Computed values

Compound, Symmetry, System, Method, Remark, Result, measured
1T-TiTe2, -, +1% uniaxial strain along [11-20], TASK, -, electronic DOS in a window of about ±0.2 eV centered on the Fermi energy 0.357 states/eV per atom; average vF 3.890 10⁵ m/s, -
Sn3Si6C, No. 44, +0.5% biaxial strain in the (001) plane, r2SCAN, -, longest Sn bond length in the first coordination shell 2.567 Å; out-of-plane strain normal to (001) -0.393 %, -
Ag-Au-Bi compound AgAuBi8, No. 21, -, MACE-MPA-0 (machine-learned potential), -, GH 5.73 GPa; Young's modulus (Voigt–Reuss–Hill average) 16.57 GPa; Poisson's ratio (Hill) 0.445; longitudinal acoustic velocity (polycrystalline average) 2.313 km/s; isotropic aggregate VS 0.730 km/s; Debye temperature (elastic) 79.19 K, -
Cd4Hg2SeTe5, No. 8, at 2 GPa, HSE06, -, average volume per atom 32.8 Å3/atom, -
URhIn, P-62m, "+1.5% biaxial strain in the (0001) plane, other dimensions held", PBEsol+SOC, -, total magnetic moment per atom 0.51 μB per atom, -
Ca-Pt-Pd compound Ca3PtPd8, No. 166, -, PBEsol, -, lowest zone-centre optic mode frequency (negative when imaginary) 63.33 1/cm, -
zirconium platinum germanide Zr4Pt7Ge6, No. 229, -, r2SCAN, -, a-axis lattice constant 8.316 Å; mass density 12.51 g/cm3; average nearest-neighbour interatomic distance 2.678 Å; minimum first-shell coordination distance d_min of Zr 2.940 Å; longest Zr bond length in the first coordination shell 2.985 Å, -
C2N2, No. 61, at 0.5 GPa, GLLB-SC, -, computed Eg 7.24 eV, -
InGa6As5Bi2, No. 44, +1.5% biaxial strain in the (001) plane, r2SCAN, -, computed Eg 0.00 eV, -
gallium sulfide Ga2S3, No. 109, -, PBE0, -, computed lowest direct band-gap energy E_dir 4.404 eV, Ga2S3 (Cc): band gap = 3.2 eV
barium palladium phosphide Ba3Pd2P4, No. 12, -, HSE06, -, E_form -1.07 eV per atom, -
Sc4MoIr3, I4/mmm, -, PBEsol, doubtful, spin polarisation near the Fermi level -16.49 %; largest single-site spin moment (m_max) 0.453 Bohr magnetons, -
RbPtO6I, P312, -, SevenNet-0 (machine-learned potential), -, average volume per atom 17.3 Å3/atom, -
Na2ScSbTe4, No. 10, -, PBEsol, without LO-TO splitting, highest Γ-point phonon frequency 218 1/cm, -
titanium germanide Ti5Ge, No. 65, -, MACE-MPA-0 (machine-learned potential), doubtful: it relaxed to a cell whose proportions differ from the given one's by over 8%, E_form -0.26 eV per atom, -
GeSc2S2Te2, No. 44, +1.5% uniaxial strain along [010], r²SCAN+rVV10, -, average volume per atom 25.1 Å3/atom, -
Zr2CuGa3, R-3m, -, r2SCAN, -, average volume per atom 16.4 Å3/atom, -
cobalt silver antimonide CoAg2Sb8, No. 2, on the lattice of CoNi2Sb8, HSE06, -, electronic DOS in a window of about ±0.4 eV centered on the Fermi energy 0.352 states/eV per atom, -
lanthanum yttrium oxide LaYO3, No. 187, -, MACE-MPA-0+D3(BJ) (machine-learned potential), -, average volume per atom 20.7 Å3/atom, -
indium gallium aluminum phosphide In4Ga2AlP7, No. 160, -, WC, -, electron effective mass m* 0.09 m_e, -
tin molybdenum selenide SnMoSe4, No. 8, -, vdW-DF-cx, doubtful: it includes the strain energy of another functional's geometry, E_form -0.28 eV per atom, -
Nb3In, P63/mmc, -, PBEsol+DMFT, -, largest persistent d-electron local moment in the paramagnet 0.183 Bohr magnetons; largest unscreened (instantaneous) d-shell local moment 1.745 Bohr magnetons; mass enhancement factor 1.141, -
tetragonal BaMoO4, -, -3% biaxial strain in the (001) plane, PBEsol, -, computed Eg 4.10 eV, "BaMoO4 (I41/a): optical gap = 4.43 eV (at an unstated temperature, by optical absorption, on a single crystal)"
Co-Pt-Ni compound CoPt2Ni5, No. 139, -, r²SCAN+SOC, -, total magnetic moment per atom 0.75 μB per atom, -
HgGa2S2Se2, P1, -, r2SCAN, -, hole effective mass (harmonic mean over directions) 0.389 m_e; GH 22.01 GPa; Young's modulus (Voigt–Reuss–Hill average) 55.95 GPa; Poisson's ratio (Hill) 0.271; longitudinal acoustic velocity (polycrystalline average) 3.592 km/s, -
Cd2ZnSe2Te, No. 119, -, SevenNet-0 (machine-learned potential), -, bulk modulus B 44 GPa, -
KNaTl2Cl8, I-4, -2% uniaxial strain along [100], HSE06, -, computed Eg 3.47 eV, -
Ca-La-Co-Bi compound CaLa2CoBi, No. 74, +1% biaxial strain in the (001) plane, vdW-DF-C09, -, electronic DOS in a window of about ±0.2 eV centered on the Fermi energy 0.694 states/eV per atom, -
C2H7N3S2, No. 2, -, SOGGA, -, electron effective mass m* 1.62 m_e, -
ruthenium palladium silicide Ru2PdSi2, No. 127, -, PET-OMat-S (machine-learned potential), -, GH 33.63 GPa; Young's modulus (Voigt–Reuss–Hill average) 95.87 GPa; C11 248.3 GPa; C12 247.7 GPa; C13 144.5 GPa; C33 359.9 GPa, -
vanadium gold arsenide VAu5As, No. 123, -, LDA, not the ground state, E_form 0.16 eV per atom, -
uranium bismuth oxide UBi2O6, No. 164, "+3% biaxial strain in the (0001) plane, other dimensions held", HISS, -, computed lowest direct band-gap energy E_dir 3.897 eV; hole effective mass (harmonic mean over directions) 1.819 m_e, -